Computed values

Calculations on PbSnGe2 in P3m1 with PET-OMat-S (machine-learned potential) yield an incompressibility of 41 GPa.
Calculations on TaW7 in Cmmm with MACE-MPA-0 (machine-learned potential) yield an incompressibility of 352 GPa.
In the lab, LaH2 (Fm-3m) shows a bulk modulus of 66.7 GPa (at room temperature, by high-pressure x-ray diffraction). With PBE, we obtain for cubic lanthanum dihydride an incompressibility of 63 GPa.
With LDA, we obtain for ordered AlTe0.5Se0.5 in R3m an incompressibility of 29 GPa.
With GFN1-xTB (tight binding), we obtain for CSi3 in P-4m2 an incompressibility of 129 GPa.
Calculations on Au2Ga in I4/mmm with PBEsol yield an incompressibility of 133 GPa.
Calculations on Sn2CGe in P-4m2 with MACE-MPA-0 (machine-learned potential) yield an incompressibility of 78 GPa.
Experiment gives CsPbI3 (Pnma) a bulk modulus of 14 GPa (powder, synchrotron XRD in a diamond anvil cell). Calculations on CsPbI3 in Pm-3m with PET-OMat-S (machine-learned potential) yield an incompressibility of 15 GPa.
With PET-OMAD-S (machine-learned potential), we obtain for Sr2Hg4CdSn in R-3m an incompressibility of 41 GPa.
Calculations on FeCo2Ni4Ag in Pmm2 with MACE-MPA-0 (machine-learned potential) yield an incompressibility of 178 GPa.
With GFN1-xTB (tight binding), we obtain for Al5NP3As in Cm an incompressibility of 71 GPa.
Calculations on ordered HfS1.5Se0.5 in P3m1 with MACE-MPA-0+D3(BJ) (machine-learned potential) yield an incompressibility of 40 GPa.
With optB88-vdW, we obtain for MoRu2Al in Fm-3m (on the lattice of NbRu2Al) an incompressibility of 210 GPa.
Calculations on LuAl2GaO6 in R3 with PBEsol yield an incompressibility of 198 GPa.
Calculations on ruthenium aluminide in Pm-3m (keeping the CoAl lattice) with PBE yield an incompressibility of 383 GPa.
With MACE-MPA-0 (machine-learned potential), we obtain for Co3Ni4Al4 in P3m1 an incompressibility of 160 GPa.